Simulation summary

Sr4Ti2NbSnO12 in #139 was studied in DFT-PBE, where its ρ_calc equals 5.430 g/cm^3, its mean nearest-neighbor separation equals 2.161 angstrom, its length of lattice vector a equals 8.031 angstrom, its lattice parameter c equals 8.059 angstrom, its mean bond length at the Sn site for 6-fold coordination equals 2.045 angstrom and its mean bond length at the Nb site for 6-fold coordination equals 1.997 angstrom.
As measured, CaAgP (P-62m) has a = 7.043, c = 4.161 Å (hexagonal ordered-Fe2P type, 300 K, powder XRD). Within DFT-PBEsol, CaAgP in P-62m is found to have a ρ_calc of 5.171 g/cm^3, a mean nearest-neighbor separation of 2.721 angstrom, a length of lattice vector a of 6.926 angstrom, a lattice parameter c of 4.149 angstrom and a mean bond length at the P site for 9-fold coordination of 2.814 angstrom.
Au3NbSe3S in #160 was studied in DFT-PBE, where its ρ_calc equals 7.033 g/cm^3, its mean nearest-neighbor separation equals 2.475 angstrom, its length of lattice vector a equals 8.514 angstrom, its lattice parameter c equals 10.75 angstrom, its mean bond length at the Se site for 4-fold coordination equals 2.594 angstrom and its mean bond length at the S site for 4-fold coordination equals 2.467 angstrom.
Within DFT-r2SCAN, ordered Hg0.25Zn0.75Te0.25Se0.75 in #8 is found to have a ρ_calc of 6.133 g/cm^3, a mean nearest-neighbor separation of 2.512 angstrom, a length of lattice vector a of 15.42 angstrom, a length of lattice vector b of 4.163 angstrom, a lattice parameter c of 7.232 angstrom and an angle between the a and c axes of the conventional cell of 117.4 deg.
Ti5NiBSi2 in #38 was studied in DFT-PBEsol, where its ρ_calc equals 4.997 g/cm^3, its mean nearest-neighbor separation equals 2.377 angstrom, its length of lattice vector a equals 3.325 angstrom, its length of lattice vector b equals 11.27 angstrom, its lattice parameter c equals 6.477 angstrom and its mean bond length at the Ti site for 2-fold coordination equals 2.453 angstrom.
Within PBE+D3(BJ), ordered BiAsSe0.5Te2.5 in #10 is found to have a ρ_calc of 7.165 g/cm^3, a mean nearest-neighbor separation of 2.897 angstrom, a length of lattice vector a of 7.270 angstrom, a length of lattice vector b of 4.166 angstrom, a lattice parameter c of 10.11 angstrom and an angle between the a and c axes of the conventional cell of 103.5 deg.
Experimentally, Li2Si0.5Ge1.5O5 (alloy, orthorhombic, Aem2) has a density of 3.27 g/cm³ (single crystal, X-ray density). Within DFT (LDA), ordered Li2Si0.5Ge1.5O5 in #1 is found to have a ρ_calc of 3.382 g/cm^3, a mean nearest-neighbor separation of 1.731 angstrom, a length of lattice vector a of 4.853 angstrom, a length of lattice vector b of 5.842 angstrom, a lattice parameter c of 8.055 angstrom and a mean bond length at the Si site for 4-fold coordination of 1.633 angstrom.
YSc4Al3N8 in Pm was studied in DFT-PBEsol, where its ρ_calc equals 4.526 g/cm^3, its mean nearest-neighbor separation equals 2.141 angstrom, its length of lattice vector a equals 5.395 angstrom, its length of lattice vector b equals 3.100 angstrom, its lattice parameter c equals 10.27 angstrom and its angle between the a and c axes of the conventional cell equals 99.49 deg.
Hg4TeSO8 in P2 was studied in r2SCAN+D3(BJ), where its ρ_calc equals 7.246 g/cm^3, its mean nearest-neighbor separation equals 1.817 angstrom, its length of lattice vector a equals 6.419 angstrom, its length of lattice vector b equals 4.566 angstrom, its lattice parameter c equals 8.526 angstrom and its angle between the a and c axes of the conventional cell equals 91.65 deg.
Within PBE+D3(BJ), ordered WReS2Te0.5Se1.5 in #6 is found to have a ρ_calc of 8.999 g/cm^3, a mean nearest-neighbor separation of 2.448 angstrom, a length of lattice vector a of 5.614 angstrom, a length of lattice vector b of 3.218 angstrom, a lattice parameter c of 12.59 angstrom and an angle between the a and c axes of the conventional cell of 90.30 deg.
Co2CuAuIn3Al3 in Pm was studied in DFT-PBE, where its ρ_calc equals 7.662 g/cm^3, its mean nearest-neighbor separation equals 2.533 angstrom, its length of lattice vector a equals 5.266 angstrom, its length of lattice vector b equals 4.269 angstrom, its lattice parameter c equals 7.748 angstrom and its angle between the a and c axes of the conventional cell equals 90.15 deg.
Cd4SnSiO8 in P2/m was studied in DFT-PBEsol, where its ρ_calc equals 7.251 g/cm^3, its mean nearest-neighbor separation equals 2.038 angstrom, its length of lattice vector a equals 5.533 angstrom, its length of lattice vector b equals 3.069 angstrom, its lattice parameter c equals 9.773 angstrom and its angle between the a and c axes of the conventional cell equals 91.79 deg.
Zr3SiO8 in #10 was studied in DFT-r2SCAN, where its ρ_calc equals 5.124 g/cm^3, its mean nearest-neighbor separation equals 1.958 angstrom, its length of lattice vector a equals 4.678 angstrom, its length of lattice vector b equals 3.155 angstrom, its lattice parameter c equals 9.440 angstrom and its angle between the a and c axes of the conventional cell equals 91.59 deg.
When TiP2O7 (cubic, Pa-3) is measured, the density is 3.106 g/cm³ (x-ray data). TiP2O7 in #4 was studied in DFT-PBE, where its ρ_calc equals 2.703 g/cm^3, its mean nearest-neighbor separation equals 1.578 angstrom, its length of lattice vector a equals 4.920 angstrom, its length of lattice vector b equals 8.163 angstrom, its lattice parameter c equals 7.021 angstrom and its angle between the a and c axes of the conventional cell equals 104.9 deg.
Within DFT-PBEsol, TiNbW2Al12 in #139 is found to have a ρ_calc of 5.697 g/cm^3, a mean nearest-neighbor separation of 2.683 angstrom, a length of lattice vector a of 5.377 angstrom, a lattice parameter c of 16.78 angstrom, a mean bond length at the Ti site for 12-fold coordination of 2.785 angstrom and a mean bond length at the Nb site for 12-fold coordination of 2.792 angstrom.
Within DFT-PBEsol, Ti2GeO6 in #5 is found to have a ρ_calc of 2.856 g/cm^3, a mean nearest-neighbor separation of 1.771 angstrom, a length of lattice vector b of 5.597 angstrom, an angle between the a and c axes of the conventional cell of 92.42 deg and a mean bond length at the Ti site for 4-fold coordination of 1.809 angstrom.
Within DFT-PBEsol, FeCo8Se6S2 in #139 is found to have a ρ_calc of 7.063 g/cm^3, a mean nearest-neighbor separation of 2.216 angstrom, a length of lattice vector a of 7.171 angstrom, a lattice parameter c of 9.741 angstrom, a mean bond length at the S site for 4-fold coordination of 2.180 angstrom and a mean bond length at the Se site for 4-fold coordination of 2.264 angstrom.
Al2GaP3 in Cmc21 was studied in DFT-PBE, where its ρ_calc equals 2.873 g/cm^3, its mean nearest-neighbor separation equals 2.380 angstrom, its length of lattice vector a equals 11.65 angstrom, its length of lattice vector b equals 6.727 angstrom, its lattice parameter c equals 6.387 angstrom and its mean bond length at the Ga site for 4-fold coordination equals 2.388 angstrom.
PdPtSe2S2 in #2 was studied in DFT-PBEsol, where its ρ_calc equals 6.911 g/cm^3, its mean nearest-neighbor separation equals 2.284 angstrom, its length of lattice vector a equals 5.546 angstrom, its length of lattice vector b equals 5.651 angstrom, its lattice parameter c equals 8.033 angstrom and its mean bond length at the Pd site for 4-fold coordination equals 2.375 angstrom.
Within DFT-PBE, CaMg3O4 in #221 is found to have a ρ_calc of 3.359 g/cm^3, a mean nearest-neighbor separation of 2.220 angstrom, a length of lattice vector a of 4.439 angstrom, a mean bond length at the Ca site for 6-fold coordination of 2.220 angstrom and a mean bond length at the Mg site for 6-fold coordination of 2.220 angstrom.
CaMgSe2 in P4/mmm was studied in DFT-r2SCAN, where its ρ_calc equals 3.917 g/cm^3, its mean nearest-neighbor separation equals 2.866 angstrom, its mean bond length at the Mg site for 6-fold coordination equals 2.867 angstrom and its mean bond length at the Ca site for 6-fold coordination equals 2.867 angstrom.
ordered ThSe1.5S1.5 in #6 was studied in r2SCAN+D3(BJ), where its ρ_calc equals 6.013 g/cm^3, its mean nearest-neighbor separation equals 2.555 angstrom, its length of lattice vector a equals 5.597 angstrom, its length of lattice vector b equals 4.194 angstrom, its lattice parameter c equals 9.440 angstrom and its angle between the a and c axes of the conventional cell equals 96.54 deg.
ordered Sn0.75Ge0.25S1.5Se0.5 in #12 was studied in DFT (LDA), where its ρ_calc equals 4.838 g/cm^3, its mean nearest-neighbor separation equals 2.497 angstrom, its length of lattice vector a equals 12.33 angstrom, its length of lattice vector b equals 7.397 angstrom, its lattice parameter c equals 7.095 angstrom and its angle between the a and c axes of the conventional cell equals 124.3 deg.
Within DFT (LDA), ordered PbCdSe0.5S1.5 in #139 is found to have a ρ_calc of 7.462 g/cm^3, a mean nearest-neighbor separation of 2.806 angstrom, a length of lattice vector a of 5.647 angstrom, a lattice parameter c of 11.37 angstrom, a mean bond length at the S site for 6-fold coordination of 2.823 angstrom and a mean bond length at the Se site for 6-fold coordination of 2.852 angstrom.